Simulation summary

Compound  Symmetry  expt.  Functional  Static dielectric constant
wolframite-type MnMoO4  P2/c  MnMoO4 (C2/m): static permittivity = 9.32 (polycrystal, 97% dense, microwave dielectric measurement)  DFT (PBE)  26.6
beta-CdP2  -  -  BLYP  12.8
6H-perovskite MgBa3Sb2O9  -  static permittivity = 21.5 (ceramic, at 5.1 GHz)  HSE06 hybrid DFT  19.2
ZnBi2B2O7  Pba2  static permittivity = 18.3 (orthorhombic, single crystal, 298 K, component eps33, constant stress)  r2SCAN+D4  19.3
tetragonal KN3  I4/mcm  static permittivity = 6.9  DFT-LDA  5.2
tremolite (Ca2Mg5Si8O24H2)  -  static permittivity = 8 (tremolite, 298 K)  r2SCAN+rVV10  6.5
CoBaF4  Cmc2_1  -  PBE+U  13.4
AlSb  -  static permittivity = 12.04  r2SCAN+D3  11.4
brucite Mg(OH)2  P-3m1  static permittivity = 8.9 (brucite)  PBE0  6.6
rock-salt NaF  -  static permittivity = 5.05  r2SCAN0  4.6
monoclinic Ga2O3  -  static permittivity = 10.2 (β, 297 K, at 5 to 500 kHz)  RPBE  12.7
inverse spinel Fe2CuO4  Imma  Fe2CuO4 (I41/amd): static permittivity = 8.65 (298 K, at 6.6 cm wavelength, slowly cooled)  HSEsol  15.2
α-Li3BO3  -  static permittivity = 5 (ceramic, microwave frequency, sintered at 600 C)  DFT (PBE)  7.3
Ruddlesden-Popper TiSr2O4  -  static permittivity = 39.41 (tetragonal Ruddlesden-Popper n=1, ceramic, Hakki-Coleman dielectric resonator)  DFT (PBEsol)  64.5
gadolinium orthoferrite (FeGdO3)  -  -  r2SCAN+rVV10, with HSE06's ε∞  29.2
CsCl-type CsBr  Pm-3m  static permittivity = 6.68 (CsCl structure, 300 K, 500 Hz to 20 MHz)  r2SCANh  7.0